Calculated properties

## L12 TiPt3 [Pm-3m]
LDA results
density of states within about 0.2 eV of the Fermi level: 0.445 states/eV per atom
mean Fermi velocity: 2.509 10⁵ m/s

## InAlSe3 [R32]
LDA results
formation energy: -0.64 eV per atom

## chromium diboride, (11-20) film, approximately 7 Å thick, with Mo on the outermost Cr sites
GGA-PBEsol results
mean distance to the nearest neighbour: 1.863 Å
height between the outermost atoms: 6.157 Å
distance from a replaced site to the nearest atom of the rest of the film: 2.201 Å

## nonacobalt octasulfide [I4/mmm, #139], P replacing S (4-fold site), site fraction 1/16
GGA-PBE results
lattice constant a: 6.922 Å
lattice constant c: 9.789 Å
mean distance from the doped site to its 4 nearest neighbours: 2.115 Å
change in volume per atom: 0.046 %

## HfTiZr2O8 [P-1, #2]
GGA-PBE results
density: 6.024 g/cm³
mean distance to the nearest neighbour: 2.028 Å
lattice constant a: 4.833 Å
lattice constant b: 5.764 Å
lattice constant c: 5.766 Å
mean distance from Hf to its 6 nearest neighbours: 2.091 Å

## D022 vanadium trialuminide, Ta replacing vanadium, doped with 20% tantalum
GGA-PBEsol results
density of states within about 0.4 eV of the Fermi level: 0.273 states/eV per atom

## Mg2ZnO3 [Immm, #71], (010) slab, 4.2-Å-thick slab
LDA results
electron affinity: 3.09 eV

## GaAl2As3 [Imm2, #44], (010) slab, 12.1-Å-thick slab
GGA-PBEsol results
computed band gap: 0.92 eV

## W3GeSi5 [Fmm2], Zr substituting for W (next to 1 Ge and 9 Si), 1 in 9
r²SCAN results
density of states within about 0.4 eV of the Fermi level: 0.192 states/eV per atom

## Ge3Si7 [C2, #5]
r²SCAN results
computed widest gap near the Fermi level: 0.844 eV
computed gap between filled and empty levels: 0.844 eV
measured: Si0.70Ge0.30 (alloy, amorphous): optical gap 1.5 eV (film, hydrogenated (a-Si1-xGex:H))

## ThSi2-type barium digermanide [I4_1/amd, #141]
PET-OMat-S (machine-learned potential) results
formation energy: -0.51 eV per atom

## Si2CGe [P3m1, #156], neutral Ge antisite on the Si site (4-fold site), simulation box of 36 atoms
r²SCAN+D3(BJ) results
density of states within about 0.4 eV of the Fermi level: 0.163 states/eV per atom

## Sn3SSe5 [R3]
PBE+rVV10L results
electron effective mass: 0.27 electron masses

## Sn2Si3C2Ge3 [Cm, #8], (010) slab, 3.8-Å-thick slab
r²SCAN results
ionization energy: 4.97 eV

## bismuth selenoiodide [Pnma, #62], (010) slab, 8.5-Å-thick slab
HSE06@PBE results
electron affinity: 3.72 eV
measured: BiSeI (Pnma): electron affinity 4.1 eV (film, UPS ionisation energy minus the measured optical gap)

## yttrium chloride [C2/m, #12], sheet, 1 monolayer
optB86b-vdW results
ionization energy: 8.43 eV